DFT results

B3AlP3Sb in Amm2 by DFT-PBE (remark: without LO-TO splitting) -> highest-frequency Γ mode without LO–TO splitting 667 1/cm
Mg2Cd4Se3Te3 in P3m1 by MACE-MPA-0+D3(BJ) (machine-learned potential) (remark: without LO-TO splitting) -> highest-frequency Γ mode without LO–TO splitting 292 1/cm
monoclinic Co₂Ni in Cm, no. 8 by EAM (force field) (remark: without LO-TO splitting) -> highest-frequency Γ mode without LO–TO splitting 317 1/cm
h-BN in P63/mmc, +1.5% uniaxial strain along [0001] by rev-vdW-DF2 (remark: without LO-TO splitting) -> highest-frequency Γ mode without LO–TO splitting 1345 1/cm [expt.: unstrained BN (hexagonal, AA' stacking, P63/mmc): highest zone-centre phonon 1367 cm⁻¹ (infrared spectroscopy)]
wurtzite SiGe, (101̄0) plane strained biaxially by +0.8% by Tersoff (force field) (remark: without LO-TO splitting) -> highest-frequency Γ mode without LO–TO splitting 444 1/cm [expt.: Si0.5Ge0.5 (diamond-type random alloy, Fd-3m): highest zone-centre phonon 490 cm⁻¹ (film, 300 K, Raman scattering)]
hexagonal CaHgOS in P6₃mc, no. 186, (0001) plane strained biaxially by -1.6% by DFT-PBEsol (remark: without LO-TO splitting) -> highest-frequency Γ mode without LO–TO splitting 521 1/cm
tetragonal Ni₂PCl in P4̄m2, no. 115, (001) plane strained biaxially by +3% by DFT-PBE (remark: without LO-TO splitting) -> highest-frequency Γ mode without LO–TO splitting 462 1/cm
tetragonal SnSi₇Ge₈ in P4̄m2, no. 115 by PW91 (remark: without LO-TO splitting) -> highest-frequency Γ mode without LO–TO splitting 392 1/cm
orthorhombic Al₄PSb₃ in Pmm2, no. 25 by PET-OMat-S (machine-learned potential) (remark: without LO-TO splitting) -> highest-frequency Γ mode without LO–TO splitting 385 1/cm
sulvanite Cu3VS4 in P-43m by MACE-MPA-0+D3(BJ) (machine-learned potential) (remark: without LO-TO splitting) -> highest-frequency Γ mode without LO–TO splitting 427 1/cm
LaPt2GeGa in Pmm2 by PET-MAD-S 1.6 (machine-learned potential) (remark: without LO-TO splitting) -> highest-frequency Γ mode without LO–TO splitting 202 1/cm
monoclinic LaYTa₂O₈ in P2, no. 3 by MACE-MPA-0 (machine-learned potential) (remark: without LO-TO splitting) -> highest-frequency Γ mode without LO–TO splitting 763 1/cm